rock-salt scandium monosulfide(001) (Fm$\bar{3}$m) (thickness t = 12.9 Å) was studied in r2SCAN, where its workfunction equals 2.70 eV.
B20 cobalt monosilicide(001) (P2$_1$3) (thickness t = 4.4 Å) was studied in LDA, where its workfunction equals 4.85 eV. When CoSi (P213) is measured, the work function is 4.87 eV (polycrystal).
Within optB88-vdW, the (100) face of Te (tellurium) (Cmmm) (thickness t = 11.3 Å) is found to have a workfunction of 4.97 eV. When Te (P3121) is measured, the work function is 4.7 eV (contact potential).
A (101) film of RuNi (about 8 Å thick ({111} on the underlying cubic axes)) was studied in LDA, where its workfunction equals 5.49 eV.
ordered Si$_{1.5}$Ge$_{0.5}$C(11$\bar{2}$0) (P3m1) (thickness t = 8.1 Å) was studied in PBEsol, where its workfunction equals 4.58 eV.
Within PBE, the (110) face of PtF$_4$ (platinum tetrafluoride) (Fdd2) (thickness t = 13.5 Å) is found to have a workfunction of 8.29 eV.
Within BLYP, PtSi$_4$(101) (P4/nbm) (thickness t = 7.3 Å) is found to have a workfunction of 4.13 eV.
Within PBE, the (11-20) surface of WC-type NbN (P-6m2) (7.4 Å film) is found to have a workfunction of 4.05 eV. As measured, NbN (phase not stated) has a work function of 3.92 eV.
Al$_2$Fe$_3$Si$_3$(100) (P$\bar{1}$) (thickness t = 8.4 Å) was studied in BLYP, where its workfunction equals 4.11 eV.
HfO$_4$V(001) (P2$_1$) (thickness t = 14.9 Å) was studied in PBEsol, where its workfunction equals 2.75 eV.
Within LDA, the (001) face of ruthenarsenite (ruthenium arsenide) (thickness t = 6.3 Å) is found to have a workfunction of 5.12 eV.
Within PW91, CuPt(11$\bar{2}$0) (P$\bar{6}$m2) (thickness t = 5.5 Å) is found to have a workfunction of 4.99 eV.
C49 zirconium disilicide(001) (thickness t = 3.7 Å) was studied in AM05, where its workfunction equals 3.98 eV. In experiments on ZrSi2 (Cmcm), the work function is 3.95 eV.
The (110) surface of MgHgS2 (P4/mmm) (8.1 Å film) was studied in PBEsol, where its workfunction equals 4.97 eV.
Within optB88-vdW, a sheet of 1T-tantalum(IV) sulfide (P$\bar{3}$m1) (1-layer slab) is found to have a workfunction of 5.24 eV. Experimentally, TaS2 (P-3m1) has a work function of 5.2 eV.
AsGaIn$_2$N$_2$(010) (Imm2) (thickness t = 7.5 Å) was studied in LDA, where its workfunction equals 4.47 eV.